First-principles data

SnSi3O8 [Immm]; GGA-PBEsol (remark: without LO-TO splitting); highest-frequency Γ mode without LO–TO splitting 912 1/cm
MnSb2Se4 [C2/m], without spin polarization; DFT-LDA; calculated bandgap 0.00 eV [experimental value: MnSb2Se4 (C2/m): band gap 0.31 eV (powder, infrared diffuse reflectance)]
InGaAl2N4 [P3m1], uniaxially strained by +1% along [1-100]; PET-OMAD-S (machine-learned potential); atomic volume 12.0 Å³ per atom
SiGe [P6_3/mmc]; PBE+SOC; mean magnitude of the group velocity on the Fermi surface 11.66 10⁵ m/s; energy relative to the Pmm2 phase 319.6 meV/atom
NaSrMnO3 [Cmce]; r2SCAN meta-GGA; magnetic moment 0.67 μB/atom
HfZr2SiO8 [C222]; mBJ (remark: doubtful); conduction-band effective mass 1.11 m0
MgY2Se4 [P-6m2]; HSE06 hybrid DFT; calculated direct band gap 2.422 eV
alpha-NaAlO2 [R-3m]; GGA-PBEsol; Voigt–Reuss–Hill shear modulus 99.39 GPa; aggregate Young's modulus Y (VRH) 239.5 GPa; elastic modulus C11 329.1 GPa; elastic modulus C12 85.34 GPa; elastic modulus C13 38.78 GPa
Ga2B3N3As2 [Cm]; GGA-PBE; lattice parameter a 10.03 Å; b-axis lattice constant 3.224 Å; lattice constant c 7.747 Å; volumetric mass density 5.357 g/cm^3; mean NN distance 1.749 Å; conventional-cell β 115.8 deg
B2 FeCo [Pm-3m]; GGA-PBEsol; near-Fermi-level density of states (DOS, window half-width ≈ 0.2 eV) 0.729 states/eV per atom; mean magnitude of the group velocity on the Fermi surface 3.416 10⁵ m/s; spin polarisation near the Fermi level -60.82 %; largest atomic spin magnetic moment 2.717 Bohr magnetons [experimental value: ordered moment 3.05 μB (ordered CsCl type, for Fe, approximate)]
TiTaSiGe [Pmm2], uniaxially strained by +1% along [010]; PET-OMat-S (machine-learned potential); strain-induced change in total energy 0.257 meV/atom; uniaxial normal stress (compression negative) 0.519 GPa
PbSi5 [P3m1]; DFT-LDA; near-Fermi-level density of states (DOS, window half-width ≈ 0.2 eV) 0.182 states/eV per atom
SnCuPF [P4/mmm], strained +4.5% in shear between [001] and [100]; GGA-PBEsol; calculated bandgap 0.00 eV
GaAlP2 [P-4m2]; DFT-LDA; atomic volume 19.9 Å³ per atom
Heusler VMn2Al [Fm-3m]; r2SCAN meta-GGA (remark: doubtful); near-Fermi-level density of states (DOS, window half-width ≈ 0.2 eV) 0.925 states/eV per atom; mean magnitude of the group velocity on the Fermi surface 2.445 10⁵ m/s; spin polarisation near the Fermi level -21.44 %; largest atomic spin magnetic moment 2.322 Bohr magnetons [experimental value: ordered moment 1.5 μB (for Mn, give or take 0.3, by neutron diffraction)]
RbAu3NI [P3m1]; GGA-PBEsol; E_form 0.11 eV atom⁻¹
corundum-type In2O3, -1.6% isotropic strain within the (0001) plane; PET-MAD-S 1.6 (machine-learned potential); strain-induced change in total energy 6.947 meV/atom; average of the two in-plane principal stresses (tension taken as positive) -5.548 GPa
wurtzite CuCl; GW (G0W0 from PBE); calculated bandgap 1.50 eV [experimental value: CuCl (F-43m): band gap 3.3 eV (at the zone centre)]
LaLuTa2O8 [P2]; r2SCAN meta-GGA; volumetric mass density 8.605 g/cm^3; mean NN distance 1.991 Å; lattice parameter a 5.188 Å; b-axis lattice constant 5.599 Å; lattice constant c 5.372 Å; conventional-cell β 96.34 deg
rock-salt CaO [Fm-3m], +2% isotropic strain within the (001) plane; r2SCAN+D3(BJ)-ATM; calculated bandgap 4.09 eV [experimental value: unstrained CaO (Fm-3m): band gap 7.0 eV]
TaRuCoAl [P4mm], +1.5% biaxial strain in the (001) plane; GGA-PBEsol; lattice parameter a 3.113 Å; lattice constant c 5.738 Å; volumetric mass density 10.99 g/cm^3; mean NN distance 2.607 Å; shortest bond length from Co to its first coordination sphere 2.595 Å; distance from cobalt to the furthest atom in its first coordination sphere 3.113 Å
AlBN2 [R3m], -0.5% uniaxial strain along [0001]; GGA-PBEsol; average Poisson strain 0.084 %
IrNi7Si8 [Cm], +1% biaxial strain in the (001) plane; GGA-PBEsol; atomic volume 12.3 Å³ per atom
Cu3Au-type PdAu3; r2SCAN+rVV10 (remark: without LO-TO splitting); highest-frequency Γ mode without LO–TO splitting 171 1/cm
WZ GaAs, uniaxially strained by +2.4% along [11-20]; GGA-PBE; lowest zone-center optical phonon frequency (negative if imaginary) 54.32 1/cm
Cd6S4SeTe [P3m1]; SevenNet-0 (machine-learned potential); bulk modulus B 46 GPa
defect chalcopyrite HgGa2S4 [I-4]; GLLB-SC; calculated direct band gap 2.978 eV [experimental value: smallest direct gap 2.84 eV]
Hg3Zn3S5Se [P3m1], +1% isotropic strain within the (0001) plane; WC; atomic volume 23.6 Å³ per atom
MgGeN2 [P2_1/c]; SevenNet-0 (machine-learned potential) (remark: without LO-TO splitting); highest-frequency Γ mode without LO–TO splitting 737 1/cm
Na2NiP2O7 [C2/c]; PBE+U; lattice parameter a 14.90 Å; b-axis lattice constant 5.803 Å; lattice constant c 8.271 Å; conventional-cell β 115.7 deg
Na2HgSiO4 [C222_1]; HSE06@PBE; calculated direct band gap 3.251 eV
InGaAs2 [P-4m2], at the lattice parameters of InGaSb2; r2SCAN meta-GGA; elastic modulus C44 26.81 GPa; Hill-averaged Poisson ratio 0.005; longitudinal sound velocity v_l (polycrystalline) 3.379 km/s; S-wave velocity of the polycrystalline material 2.383 km/s; θ_D from the mean sound velocity 242.4 K